Computed values

MgTiNb2 [Fm-3m]; r2SCAN (remark: the magnetic order is undecided); maximum on-site magnetic moment: 1.05 Bohr magnetons; saturation magnetisation μ_0M_s: 0.29 T; absolute DOS spin polarization at E_F: 3 %; magnetic energy difference ΔE = E_other − E_FM (lowest-energy other order): 3 meV per magnetic atom
LaYNiS5 [C2/m]; r²SCAN+rVV10 (remark: the magnetic order is undecided); maximum on-site magnetic moment: 1.38 Bohr magnetons; saturation magnetisation μ_0M_s: 0.00 T; absolute DOS spin polarization at E_F: 0.00 %; magnetic energy difference ΔE = E_other − E_FM (lowest-energy other order): -85 meV per magnetic atom
CuZr2O5 [P-1]; r2SCAN; maximum on-site magnetic moment: 0.61 Bohr magnetons; saturation magnetisation μ_0M_s: 0.00 T; magnetic energy difference ΔE = E_other − E_FM (lowest-energy other order): -60.1 meV per magnetic atom
FeRh2Al3 [P4/mmm]; r2SCAN; maximum on-site magnetic moment: 2.14 Bohr magnetons; saturation magnetisation μ_0M_s: 0.00 T; absolute DOS spin polarization at E_F: 0.00 %; magnetic energy difference ΔE = E_other − E_FM (lowest-energy other order): -20 meV per magnetic atom
Y2MnFeO6 [P2_1/c]; r2SCAN; maximum on-site magnetic moment: 3.83 Bohr magnetons; saturation magnetisation μ_0M_s: 0.41 T; magnetic energy difference ΔE = E_other − E_FM (lowest-energy other order): -106.1 meV per magnetic atom
MnGaB [Pmmm]; r2SCAN; maximum on-site magnetic moment: 3.58 Bohr magnetons; saturation magnetisation μ_0M_s: 0.00 T; absolute DOS spin polarization at E_F: 0.00 %; magnetic energy difference ΔE = E_other − E_FM (lowest-energy other order): -39 meV per magnetic atom
MnRu4 [R-3m]; r2SCAN; maximum on-site magnetic moment: 3.43 Bohr magnetons; saturation magnetisation μ_0M_s: 0.00 T; absolute DOS spin polarization at E_F: 0.00 %; magnetic energy difference ΔE = E_other − E_FM (lowest-energy other order): -231 meV per magnetic atom
Cr2InC [P6_3/mmc]; r2SCAN; maximum on-site magnetic moment: 2.07 Bohr magnetons; saturation magnetisation μ_0M_s: 0.00 T; absolute DOS spin polarization at E_F: 0.00 %; magnetic energy difference ΔE = E_other − E_FM (lowest-energy other order): -150.6 meV per magnetic atom
TaVSbTe6 [P-1]; r²SCAN+rVV10 (remark: the magnetic order is undecided); maximum on-site magnetic moment: 2.00 Bohr magnetons; saturation magnetisation μ_0M_s: 0.09 T; absolute DOS spin polarization at E_F: 2 %; magnetic energy difference ΔE = E_other − E_FM (lowest-energy other order): 2 meV per magnetic atom
Ruddlesden–Popper bilayer strontium ruthenate [Ccce]; r2SCAN (remark: the magnetic order is undecided); maximum on-site magnetic moment: 1.12 Bohr magnetons; saturation magnetisation μ_0M_s: 0.30 T; absolute DOS spin polarization at E_F: 100 %; magnetic energy difference ΔE = E_other − E_FM (lowest-energy other order): 1 meV per magnetic atom
Sc2B [Cmcm]; r2SCAN; maximum on-site magnetic moment: 0.64 Bohr magnetons; saturation magnetisation μ_0M_s: 0.00 T; absolute DOS spin polarization at E_F: 0.00 %; magnetic energy difference ΔE = E_other − E_FM (lowest-energy other order): -7 meV per magnetic atom
Co2Zr2TaN5 [P-1]; r2SCAN; maximum on-site magnetic moment: 2.18 Bohr magnetons; saturation magnetisation μ_0M_s: 0.00 T; absolute DOS spin polarization at E_F: 0.00 %; magnetic energy difference ΔE = E_other − E_FM (lowest-energy other order): -115 meV per magnetic atom
NiMnTi2O6 [R3]; r²SCAN+U; maximum on-site magnetic moment: 4.14 Bohr magnetons; saturation magnetisation μ_0M_s: 0.00 T; magnetic energy difference ΔE = E_other − E_FM (lowest-energy other order): -4 meV per magnetic atom
Nb3InBi [P4mm]; r²SCAN+rVV10 (remark: the magnetic order is undecided); maximum on-site magnetic moment: 0.22 Bohr magnetons; saturation magnetisation μ_0M_s: 0.00 T; absolute DOS spin polarization at E_F: 0.00 %; magnetic energy difference ΔE = E_other − E_FM (lowest-energy other order): -1 meV per magnetic atom
chromium monoxide [P4_2/mmc]; r²SCAN+U; maximum on-site magnetic moment: 2.87 Bohr magnetons; saturation magnetisation μ_0M_s: 0.00 T; magnetic energy difference ΔE = E_other − E_FM (lowest-energy other order): -274.9 meV per magnetic atom
V2AlAs3 [Cm]; r²SCAN+rVV10; maximum on-site magnetic moment: 0.70 Bohr magnetons; saturation magnetisation μ_0M_s: 0.00 T; absolute DOS spin polarization at E_F: 0.00 %; magnetic energy difference ΔE = E_other − E_FM (lowest-energy other order): -124 meV per magnetic atom
RbMnP [I4/mmm]; r²SCAN+rVV10; maximum on-site magnetic moment: 3.72 Bohr magnetons; saturation magnetisation μ_0M_s: 0.00 T; absolute DOS spin polarization at E_F: 0.00 %; magnetic energy difference ΔE = E_other − E_FM (lowest-energy other order): -411.8 meV per magnetic atom; vs measured: RbMnP (P4/nmm): ordered moment 3.87 μB (powder, for Mn, 12.5 K, neutron diffraction)
Mn6GeO8 [I-4]; r²SCAN+U; maximum on-site magnetic moment: 4.11 Bohr magnetons; saturation magnetisation μ_0M_s: 0.00 T; magnetic energy difference ΔE = E_other − E_FM (lowest-energy other order): -144.6 meV per magnetic atom
Co2Ni [Cmcm]; r2SCAN; maximum on-site magnetic moment: 1.97 Bohr magnetons; saturation magnetisation μ_0M_s: 1.59 T; absolute DOS spin polarization at E_F: 47 %; magnetic energy difference ΔE = E_other − E_FM (lowest-energy other order): 114 meV per magnetic atom
KNaBa2CrRu2TaO12 [Cmme]; r2SCAN (remark: the magnetic order is undecided); maximum on-site magnetic moment: 2.10 Bohr magnetons; saturation magnetisation μ_0M_s: 0.14 T; magnetic energy difference ΔE = E_other − E_FM (lowest-energy other order): -258 meV per magnetic atom
Cu2MoO5 [I41/a]; r²SCAN+U; maximum on-site magnetic moment: 0.66 Bohr magnetons; saturation magnetisation μ_0M_s: 0.00 T; magnetic energy difference ΔE = E_other − E_FM (lowest-energy other order): -9 meV per magnetic atom
Tl3PbNi4O14 [R-3m]; r2SCAN (remark: the magnetic order is undecided); maximum on-site magnetic moment: 0.34 Bohr magnetons; saturation magnetisation μ_0M_s: 0.05 T; absolute DOS spin polarization at E_F: 100 %; magnetic energy difference ΔE = E_other − E_FM (lowest-energy other order): -1 meV per magnetic atom
Li5Fe2AlO8 [C2]; r²SCAN+U (remark: the magnetic order is undecided); maximum on-site magnetic moment: 3.35 Bohr magnetons; saturation magnetisation μ_0M_s: 0.71 T; magnetic energy difference ΔE = E_other − E_FM (lowest-energy other order): 0.0 meV per magnetic atom
YMn2Si2 [I4/mmm]; r2SCAN; maximum on-site magnetic moment: 2.37 Bohr magnetons; saturation magnetisation μ_0M_s: 0.00 T; absolute DOS spin polarization at E_F: 0.00 %; magnetic energy difference ΔE = E_other − E_FM (lowest-energy other order): -28 meV per magnetic atom; vs measured: ordered moment 2.4 μB (for Mn, 80 K, neutron powder diffraction)